First-principles data

Al3 Ga2 Ir1 Sc3 [P6̄2m, no. 189] / AM05 / density of states within about 0.2 eV of the Fermi energy 0.370 states/eV per atom
MgCdZn2S4 [R3m] / PBEsol+U / electron effective mass m* 0.18 m_0
NbTaV [Imma], +4.5% shear strain between [100] and [001] / LDA / density of states within about 0.2 eV of the Fermi energy 1.297 states/eV per atom
Cu3In3SiSe8 [P-4] / HSE06 / theoretical minimum direct energy gap 1.473 eV
CuSn [P6/mmm] / HSE06 / frequency of the lowest Γ-point optical mode (negative values denote imaginary frequencies) 34.46 cm⁻¹
SrAlInSnO6 [R3] / r²SCAN+D3(BJ) / average high-frequency dielectric constant 3.204 / n∞ (orientational average) 1.790 / linear birefringence (e-ray index minus o-ray index) -0.162
K2 Pt1 S2 [Cmc2₁, no. 36], P = 2 GPa / r2SCAN / longest K bond length in the first coordination shell 4.120 Å / relative change in volume ΔV/V0 -4.686 %
wurtzite boron phosphide, +1% strain applied along the [112̄0] axis / r2SCAN / frequency of the lowest Γ-point optical mode (negative values denote imaginary frequencies) 223.8 cm⁻¹ / directionally averaged lattice thermal conductivity κL at 300 K 377.3 W m-1 K-1 / κL perpendicular to c at 300 K 396.9 W m-1 K-1 / c-axis κ_lat at 300 K 338.2 W m-1 K-1 / average lattice thermal conductivity of the isotopically pure crystal at 300 K 408.1 W m-1 K-1 [expt.: unstrained BP (F-43m): thermal conductivity = 350 W/(m K) (300 K), thermal conductivity = 490 W/(m K), thermal conductivity = 540 W/(m K)]
Au2 Li2 S4 Ti1 [I4̄2m, no. 121] / SG4 / average high-frequency dielectric constant 6.898 / n∞ (orientational average) 2.626
As1 Bi2 Sb1 Ti4 [P2/m, no. 10] / PBEsol / Debye temperature from elastic wave velocities 282.2 K
C6 Nb1 Ta3 V2 [P3m1, no. 156] / HISS / V/N 10.2 Å3/atom
Ag3 Pt5 [Amm2, no. 38] / HSE06 (remark: without LO-TO splitting) / highest Γ-point phonon frequency 202 cm⁻¹